Computed values

crystal  space group  functional  remark  top optical phonon [cm⁻¹]  experiment
BaMnO$_3$  #186  revTPSS  without LO-TO splitting  660  highest zone-centre phonon = 660 cm⁻¹ (single crystal, 295 K, Raman)
rock-salt MgO  -  revPBE+D3  without LO-TO splitting  409  highest zone-centre phonon = 396.5 cm⁻¹ (rocksalt, single crystal, 295 K, infrared reflectance)
calcite-type BFeO$_3$  #167  r2SCAN0  without LO-TO splitting  1271  -
pyrochlore Hf$_2$La$_2$O$_7$  #227  PBE0  without LO-TO splitting  762  highest zone-centre phonon = 755 cm⁻¹ (pyrochlore, powder, highest Raman-active mode, F2g, Raman spectroscopy)
KF  Fm-3m  r2SCAN+D4  without LO-TO splitting  197  highest zone-centre phonon = 185.8 cm⁻¹
Ag$_2$O$_4$W  #34  LDA  without LO-TO splitting  880  Ag2O4W (Fd-3m): highest zone-centre phonon = 912 cm⁻¹ (powder, micro-Raman)
F$_6$K$_3$Y  #14  optB86b-vdW  without LO-TO splitting  454  -
211 MAX phase AlCTi$_2$  -  optB88-vdW  without LO-TO splitting  637  -
EuPd2Si2  I4/mmm  PBE0  without LO-TO splitting  380  highest zone-centre phonon = 339 cm⁻¹ (tetragonal ThCr2Si2-type, single crystal, 300 K, Raman scattering)
1T-Se$_2$V  #164  vdW-DF-cx  without LO-TO splitting  354  -
CoTiO3  R-3  r2SCAN+U  without LO-TO splitting  694  highest zone-centre phonon = 693 cm⁻¹ (ilmenite, single crystal, 300 K, polarized Raman scattering)
wolframite NiO$_4$W  -  HSEsol  without LO-TO splitting  925  highest zone-centre phonon = 890 cm⁻¹ (wolframite, monoclinic P2/c, powder, Raman spectroscopy)
ISbSe  #62  PBEsol, harmonic, on the crystal relaxed again in that  without LO-TO splitting  207  ISbSe (Pnma): highest zone-centre phonon = 206 cm⁻¹ (film, Raman scattering)
thiospinel Cr$_2$S$_4$Zn  -  r2SCAN+D3  D3 may have made this false; without LO-TO splitting  393  -
3R-CuLaO$_2$  -  RPBE  without LO-TO splitting  599  highest zone-centre phonon = 652 cm⁻¹ (3-layer polytype, powder, Raman)
rock-salt BaSe  #225  r2SCAN+rVV10  without LO-TO splitting  111  highest zone-centre phonon = 100 cm⁻¹ (infrared reflection TO mode)